In the lab, unstrained SrAu5 (P6/mmm) shows a volume of 21.10 Å³/atom (diffraction). LDA predicts that SrAu<sub>5</sub> [P6/mmm] (uniaxial strain ε = +0.75% along [0001]) has an average volume per atom of 20.5 Å^3/atom.
Measurements on KBiS2 (alloy, Fm-3m) find a band gap of 1.23 eV (diffuse reflectance). HSEsol gives α-NaFeO2-type KBiS<sub>2</sub> a calculated direct band gap of 2.370 eV.
SevenNet-0 (machine-learned potential) predicts that RuIrNiSi<sub>6</sub> [I4mm] has a bulk modulus of 139 GPa.
Experiment gives BaTiO3 (P4mm) a volume of 12.85 Å³/atom (diffraction). PBEsol gives tetragonal perovskite BaTiO<sub>3</sub> an average volume per atom of 12.8 Å^3/atom.
PBEsol predicts that SnSiGe<sub>2</sub> [I-42d] (+3% (001) biaxial strain) has an average volume per atom of 25.3 Å^3/atom.
PET-MAD-S 1.6 (machine-learned potential) gives In<sub>4</sub>GaSb<sub>5</sub> [Imm2] ([010]–[100] shear strain: +2.4%) a strain energy of 0.834 meV per atom and a tangential stress of 0.338 GPa.
As measured, RuSi (B20, P213) at ambient pressure has a = 4.707 Å. As measured, RuSi (FeSi type, P213) at ambient pressure has a density of 8.25 g/cm³. PBE gives FeSi-type RuSi (P = 6 GPa) an a-axis length of 4.693 Å, a density of 8.297 g cm⁻³, a mean nearest-neighbour distance of 2.382 Å, a distance from ruthenium to the closest atom in its first coordination shell of 2.382 Å, a maximum first-shell bond length around ruthenium of 2.875 Å and a dilatation ΔV/V of -2.675 %.
PW91 predicts that Ba<sub>2</sub>CuS<sub>3</sub> [P-6] has an average volume per atom of 35.3 Å^3/atom.
Experiment gives unstrained Nb2O5 (orthorhombic, Pbam) a band gap of 3.5 eV. PBEsol gives Nb<sub>2</sub>O<sub>5</sub> [Pmm2] (-0.5% (010) biaxial strain) a calculated direct band gap of 2.098 eV.
When unstrained NiF2 (rutile, P42/mnm) is measured, the ordered moment is 2 μB (for Ni). r2SCAN gives rutile-type NiF<sub>2</sub> (-1.6% (001) biaxial strain) a largest atomic spin magnetic moment of 1.738 μ_B, a strain energy of 3.898 meV per atom and a mean in-plane normal stress in the tension-positive convention of -3.137 GPa.
PBEsol gives YBiV2O8 [I-4m2] (+3% biaxial strain in the (110) plane) a strain along the (110) plane normal of -4.244 %.
PBE predicts that InGaPAs [R3m] has an average volume per atom of 25.1 Å^3/atom.
PBEsol gives LaIr5 [P6/mmm] (on the lattice of LaCu5) an electronic DOS in a window of about ±0.2 eV centered on the Fermi energy of 1.080 states/eV per atom.
PET-MAD-S 1.6 (machine-learned potential) predicts that V2TaMoP4 [P-6m2] (-3% (0001) biaxial strain) has an average volume per atom of 13.5 Å^3/atom.
vdW-DF-cx predicts that Nb<sub>2</sub>CN [Fd-3m] (remark: doubtful: it includes the strain energy of another functional's geometry) has an energy per atom referenced to the R-3m atomic arrangement of 4.393 meV per atom.
PBE predicts that Zn2InAl3O8 [Cm] (-4.5% biaxial strain in the (100) plane, other dimensions held) (remark: doubtful) has a hole effective mass m<sub>h</sub>* harmonically averaged over directions of 2.003 mₑ.